compound; symmetry; system; measured; method; remark; result
hexagonal hafnium gallium boride (Hf2GaB6); No. 191; -; -; MS2; -; volume 10 Å³/atom
monoclinic calcium aluminum oxide (CaAl2O4); No. 11; +2.4% [100] uniaxial strain; unstrained CaAl2O4 (P21/c): volume 12.76 Å³/atom (diffraction); PBEsol; -; volume 10 Å³/atom
trigonal Hg3Al3S3IBr2; No. 157; -; -; optB88-vdW; -; "hole mass (harmonic mean over directions) 0.592 m_e; shear modulus (Hill average) 11.05 GPa; Young's modulus (Hill average) 28.29 GPa; highest zone-centre vibration of the computed cell 484.3 cm⁻¹; Poisson's ratio (Hill average) 0.280"
tetragonal Cu2CdGeSe4; -; -; -; HSE12s; -; volume 23 Å³/atom
orthorhombic NbIrAgPt intermetallic; No. 47; -; -; PBEsol; -; formation energy -0.1 eV/atom
triclinic AgAuHgSiSeTe3; No. 1; -; -; r2SCAN; without LO-TO splitting; highest zone-center phonon 403 cm-1
monoclinic Sb4Se4TeS; No. 10; -; -; vdW-DF2; without LO-TO splitting; highest zone-center phonon 179 cm-1
LaInF6; R-3; -; -; SevenNet-l3i5 (machine-learned potential); without LO-TO splitting; highest zone-center phonon 585 cm-1
tetragonal Pd2Ag2Al intermetallic; No. 139; -; -; PET-MAD-S 1.6 (machine-learned potential); without LO-TO splitting; highest zone-center phonon 314 cm-1
monoclinic Ca2Ag3Ga intermetallic; No. 8; -; -; HSE06; -; calculated band gap 0.0 eV
monoclinic B4N3P; No. 8; -; -; PET-MAD-S 1.6 (machine-learned potential); -; "shear modulus (Hill average) 251.0 GPa; Young's modulus (Hill average) 576.9 GPa; Poisson's ratio (Hill average) 0.149; Vickers hardness (empirical estimate) 37.90 GPa; longitudinal speed of sound in a polycrystal 13.56 km/s; transverse speed of sound in a polycrystal 8.706 km/s"
rhombohedral chromium sulfide (Cr2S3); No. 167; -; -; LDA; -; magnetic moment 1.2 μB/atom